Calculated properties

crystal  space group  system  theory  remark  result  measured
Zr2MoCu  P4/mmm  (110) surface, film 7.1 angstroms in thickness  DFT-r2SCAN  -  mean distance to the nearest neighbour 2.777 Å; distance between the film's outermost nuclei 4.677 Å; shortest distance between two atoms 2.743 Å  -
MnFe2Ga  Fm-3m  (110) surface, film 4.0 angstroms in thickness  PBEsol+SOC  not the ground state; doubtful: the run may have ended in a false, metastable or unconverged electronic or spin state  work function 4.76 eV  -
RuCd2C6N6  P-31m  Se_N defect, 1 out of 18  DFT-PBEsol  -  net spin moment of the cell 1 μB; largest spin moment on one atom 0.343 μB  -
V4HfTiO10  Amm2  neutral O vacancy (next to 2 Ti and 2 V), 48-atom cell, from the pure elements  DFT-PBEsol  -  defect formation energy 5.42 eV  -
tetradymite-type Sb2SeTe2  R-3m  -  rVV10  -  lattice constant a 4.302 Å; lattice constant c 30.25 Å  a = 4.178, c = 29.896 Å (rhombohedral tetradymite, 300 K, hexagonal setting, powder XRD)
Ti10Sn7  P-31m  (10-10) surface, film 14.1 angstroms in thickness  DFT-PBEsol  -  surface energy 1.67 J/m²  -
V6RhSi  Pm-3  -  DFT-r2SCAN  -  lattice constant a 4.713 Å  -
Cu2CdGeSe2S2  Fmm2  -  HSEsol  -  onset of strong absorption (10 per μm) 2.123 eV; reflectance at 589 nm 28.97 %; refractive index at 589 nm 3.264; extinction coefficient at 589 nm 0.444; refractive index at 193 nm 2.294; extinction coefficient at 193 nm 1.803  -
BaSrAg4Sn2S4Se4  P2  -  SCAN+rVV10  doubtful: it includes the strain energy of another functional's geometry  energy of formation -0.84 eV per atom  -
Sr5Pd2Sn  Fmmm  neutral Sn interstitial, 32-atom cell  DFT-r2SCAN  doubtful: a label or description may not fit the structure that was computed  density of states within about 0.4 eV of the Fermi level 0.507 states/eV per atom  -
Pb6Cd2SeTe7  Pm  neutral V_Pb defect (site 1 of 6), simulation box of 32 atoms  DFT-HSE06  -  computed widest gap near the Fermi level 0.851 eV; computed gap between filled and empty levels 0.000 eV  -
Co2PdNi5  Pbam  -  PBEsol+DMFT  -  largest lasting moment of a d shell in the paramagnet 1.509 μB; largest instantaneous moment of a d shell 1.836 μB  -
NiCu2Al2  -  (0001) slab, about 10 Å thick, orientation given in the ordered crystal's axes, with magnesium in place of the outermost aluminum  DFT (LDA)  -  net moment 0.00 μB per atom  -
HfVS4  P-3m1  Lu_Hf defect, 1 out of 6  HSEsol  -  net spin moment of the cell 5.759 μB; largest spin moment on one atom 1.234 μB  -
PbSn3S4  Pm  Cl_S defect (site 3 of 4), 1 out of 16  mBEEF  doubtful: it includes the strain energy of another functional's geometry  substitution energy 0.05 eV  -
MgGa3  Pm-3m  (111) surface, film 9.5 angstroms in thickness  DFT-r2SCAN  doubtful: the k-mesh, or the interpolation on it, may be too coarse  density of states within about 0.2 eV of the Fermi level 0.369 states/eV per atom  -
TiRuIrSn  I-4m2  -  DFT-HSE06  -  density of states within about 0.4 eV of the Fermi level 0.246 states/eV per atom  -
HgZn4S4Se  Imm2  (010) surface, film 7.8 angstroms in thickness  DFT-r2SCAN  -  electron affinity 4.06 eV  -
Sb4O5Br2  P2_1/c  neutral V_Sb defect (3-fold site), 44-atom supercell, referenced to the pure elements  r2SCAN+D3(BJ)  doubtful: it includes the strain energy of another functional's geometry  defect formation energy 4.50 eV  -
ordered Ta0.2Nb0.8Mo  P4/mmm  (110) surface, film 6.8 angstroms in thickness  DFT-HSE06  doubtful: it includes the strain energy of another functional's geometry  surface energy 3.04 J/m²  -
TaWMo2C4  P3m1  (11-20) surface, film 7.3 angstroms in thickness  DFT-r2SCAN  -  surface energy 3.46 J/m²  -
RbO4Br  Pnma  neutral V_O defect (site 1 of 3), 48-atom supercell, referenced to the pure elements  DFT-r2SCAN  -  defect formation energy -0.49 eV  -
chalcopyrite ZnSiP2  I-42d  Rh substituting for Zn, 1 in 8  WC  doubtful: it includes the strain energy of another functional's geometry  substitution energy 0.80 eV  -
CaHOF  Pmn2_1  (100) surface, film 7.0 angstroms in thickness  DFT-HSE06  -  electron affinity 1.32 eV  -